Computed values

r²SCAN run on triclinic Sn12ZrSr3O16 (space group P1) finished: atomic volume = 18.8 Å^3/atom
r2SCAN+rVV10 run on ZrTiSe4 (space group P2/m) finished: atomic volume = 23.9 Å^3/atom [experimental value: volume = 23.13 Å³/atom (diffraction)]